Computed values

| Crystal | Space group | Theory | Remark | E<sub>form</sub> [eV/atom] | measured |
|---|---|---|---|---|---|
| cubic trihafnium tetranitride | - | LAK | doubtful: it includes the strain energy of another functional's geometry | -1.78 | - |
| FePtCoNi5 | P4/mmm | DFT-PBEsol | - | -0.05 | - |
| ordered Sr<sub>0.5</sub>Ca<sub>0.5</sub>Cu | Amm2, orthorhombic | DFT (LDA) | - | -0.02 | - |
| Ta<sub>4</sub>AlGe | I422, tetragonal | DFT-PBEsol | - | -0.27 | - |
| AuAgTe4 | P2/c | SCAN | doubtful: it includes the strain energy of another functional's geometry | -0.12 | - |
| PtNiSi | F-43m, cubic | RPA@r2SCAN | - | -0.50 | - |
| ordered W<sub>0.5</sub>Mo<sub>0.5</sub>C | Pmm2, orthorhombic | r2SCAN-L | - | -0.21 | - |
| PdRh<sub>2</sub>Al<sub>3</sub> | P-3m1, trigonal | TM | - | -0.95 | - |
| CdGa<sub>2</sub>S<sub>3</sub>Se | P1, triclinic | DFT-PBEsol | - | -0.68 | - |
| LiBeP | P-6m2, hexagonal | DFT-PBEsol | - | 0.18 | - |
| Au<sub>2</sub>CuSbSe<sub>4</sub> | I-42m, tetragonal | r2SCAN+D4 | - | -0.02 | - |
| K<sub>4</sub>Li<sub>4</sub>Te<sub>3</sub>Se | Pm, monoclinic | optPBE-vdW | - | -1.16 | - |
| MnPt<sub>2</sub>Ni<sub>2</sub> | C2/m, monoclinic | SevenNet-0 (machine-learned potential) | not the ground state | -0.19 | - |
| Zr<sub>2</sub>Co | I4/mcm, tetragonal | r2SCAN+rVV10 | - | -0.18 | formation enthalpy = -79.19 kJ/mol (298 K, direct synthesis calorimetry) |
| Ta3In | P4/mmm | PET-MAD-S 1.6 (machine-learned potential) | - | 0.03 | - |
| CdHgVO<sub>4</sub> | Cm, monoclinic | DFT-r2SCAN | - | -1.56 | - |
| TaTiSi4 | C2/m | SG4 | - | -0.57 | - |
| SnNb2GaSb2 | P-4m2 | DFT-r2SCAN | - | -0.29 | - |
| FeGaGe | F-43m, cubic | vdW-DF-cx | - | 0.07 | - |
| AlInSbBi | Pmm2, orthorhombic | DFT-HSE06 | - | -0.14 | - |
| AgPbAsO<sub>4</sub> | P-1, triclinic | DFT-PBEsol | - | -1.08 | - |
| CuAl<sub>5</sub> | I4/mcm, tetragonal | PET-MAD-S 1.6 (machine-learned potential) | - | -0.04 | - |
| HfTaB4 | Immm | DFT-PBEsol | - | -0.91 | - |
| Ca<sub>2</sub>Rh<sub>3</sub>Cu<sub>2</sub>B<sub>4</sub> | Fmmm, orthorhombic | DFT-r2SCAN | - | -0.30 | - |